DFT results

Measurements on SrTiO3 (perovskite) find a band gap of 3.2 eV (approximate value). r²SCAN gives rhombohedral STO (space group R3c, rhombohedral) a calculated Eg of 2.48 eV.
PBEsol on HSE06 bands with spin–orbit coupling predicts that tetragonal Al₂PAs (space group P4̄m2, tetragonal) (under uniaxial strain of +1.2% in the [001] direction) (remark: doubtful) has a μn (⊥ stress, avg., 300 K) of 541.3 cm2/V·s and a hole mobility parallel to the applied stress at 300 K of 165.3 cm2/V·s.
PBEsol gives tetragonal Ga₂PN (space group P4/mmm, tetragonal) (biaxially strained by +1.2% in the (001) plane) a calculated Eg of 0.00 eV.
WC predicts that tetragonal magnesium germanium nitride (space group I4̄2d, tetragonal) (biaxially strained by -3.6% in the (110) plane) has an atomic volume of 11.5 Å^3/atom.
Experiment gives SnO2 (P42/mnm) a formation enthalpy of -577.6 kJ/mol (298 K). RPA@r²SCAN predicts that fluorite-type tin dioxide (space group Fm3̄m, cubic) has a heat of formation of -1.66 eV/atom.
PET-OMat-S (machine-learned potential) predicts that tetragonal Rh₄W (space group I4/m, tetragonal) has an elastic stiffness coefficient c44 of 175.0 GPa, a ν_VRH of 0.278, a longitudinal wave velocity of the polycrystalline aggregate of 5.587 km/s, a transverse acoustic velocity vT in polycrystalline form of 3.100 km/s and an elastic Debye temperature θD of 422.9 K.
PET-OMat-S (machine-learned potential) gives orthorhombic Pd₅Mg (space group Cmmm, orthorhombic) (P = 4.5 GPa) a lowest optical-branch frequency at the BZ center (negative for an imaginary mode) of 120.1 cm-1.
PET-OMat-S (machine-learned potential) predicts that orthorhombic CdMgSe₂ (space group Pmmn, orthorhombic) has a heat of formation of -0.84 eV/atom.
MN12-SX predicts that orthorhombic AlB₂N₃ (space group Cmc2₁, orthorhombic) (P = 8 GPa) has a calculated Eg of 5.91 eV.
PET-MAD-S 1.6 (machine-learned potential) predicts that Be3Zn2SeTe4 (space group R3m) (-1.5% uniaxial strain along [11-20]) has a strain energy of 1.409 meV/atom and a uniaxial stress σ (positive in tension) of -1.293 GPa.
HSE06 predicts that monoclinic SnZnPb₂Se₄ (space group P2/m, monoclinic) has a heat of formation of -0.48 eV/atom.
r²SCAN predicts that RbKPdBrCl3 (space group Pm) has an atomic volume of 32.0 Å^3/atom.
r²SCAN-L gives antifluorite potassium telluride a calculated Eg of 2.43 eV.
r²SCAN gives tetragonal Ca₄RbKCs₂Sb₄ (space group I4mm, tetragonal) an εs of 11.2.
PBEsol gives tetragonal Cr₂AgScO₈ (space group I4̄m2, tetragonal) an atomic volume of 12.2 Å^3/atom.
HSE06 gives monoclinic Pb₂CdI₆ (space group C2/m, monoclinic) (lattice parameters set to MgPb₂I₆ values) a calculated min. direct gap of 3.190 eV.
PET-OMAD-S (machine-learned potential) gives Sn4SSe2Te (space group R3m) a heat of formation of -0.40 eV/atom.
SevenNet-l3i5 (machine-learned potential) predicts that TiNbCo4Al2 (space group Pmm2) has a lowest optical-branch frequency at the BZ center (negative for an imaginary mode) of 86.06 cm-1.
PBEsol predicts that monoclinic Ga₄Ag₄ScZr₃ (space group C2/m, monoclinic) has a bulk modulus K of 113 GPa.
PBEsol gives tetragonal CuIr₂Ru (space group P4/mmm, tetragonal) a calculated Eg of 0.00 eV.
PBEsol gives chalcopyrite TlCuTe₂ (biaxially strained by -0.5% in the (001) plane) (remark: without LO-TO splitting) a highest phonon wavenumber at q = 0 (without LO–TO splitting) of 185 cm-1.
rSCAN gives PtMn (space group Pm-3m) (on the lattice of NiMn) a net magnetization of 2.28 Bohr magnetons per atom.
Experiment gives PbS0.5Se0.5 (alloy, Fm-3m) a band gap of 0.33 eV (300 K). PBEsol gives tetragonal Pb₂SSe (space group I4̄2d, tetragonal) a calculated Eg of 0.52 eV.
HSE06 predicts that monoclinic PbLi₂GeS₃Se (space group Cm, monoclinic) (biaxially strained by -1% in the (010) plane) has a calculated min. direct gap of 2.921 eV.
r²SCAN+SOC predicts that cubic Cu₂Na (space group Fd3̄m, cubic) has an atomic volume of 15.2 Å^3/atom.
PBEsol predicts that tetragonal Ru₃TaGe₂ (space group P4/mmm, tetragonal) (under uniaxial strain of +1.6% in the [001] direction) has an average transverse strain of -0.554 %.
rVV10 gives rhombohedral AgCaSeCl (space group R3̄m, rhombohedral) (biaxially strained by -1.5% in the (0001) plane) a lowest optical-branch frequency at the BZ center (negative for an imaginary mode) of 50.78 cm-1.
r²SCAN gives tetragonal NiFe₂Hf₃ (space group P4/mmm, tetragonal) (under uniaxial strain of +1% in the [100] direction) a mean density of states in a window of roughly ±0.2 eV centred on EF of 0.765 states/eV per atom, a strain energy of 1.205 meV/atom and a uniaxial stress σ (positive in tension) of 2.396 GPa.
PBEsol gives Al5PAs2Sb2 (space group Imm2) an electron band mass of 0.18 m0.
HSE06 predicts that trigonal SnMgSe₂ (space group P3̄m1, trigonal) has an atomic volume of 24.3 Å^3/atom.
mBEEF gives trigonal Mo₂TiCN₂ (space group P3m1, trigonal) (remark: doubtful: it includes the strain energy of another functional's geometry) a heat of formation of -0.60 eV/atom.
PET-OMat-S (machine-learned potential) predicts that Z-phase TaCrN (space group P4/nmm) has an elastic stiffness coefficient c44 of 119.2 GPa, a ν_VRH of 0.274, a longitudinal wave velocity of the polycrystalline aggregate of 6.531 km/s, a transverse acoustic velocity vT in polycrystalline form of 3.644 km/s and an elastic Debye temperature θD of 539.3 K.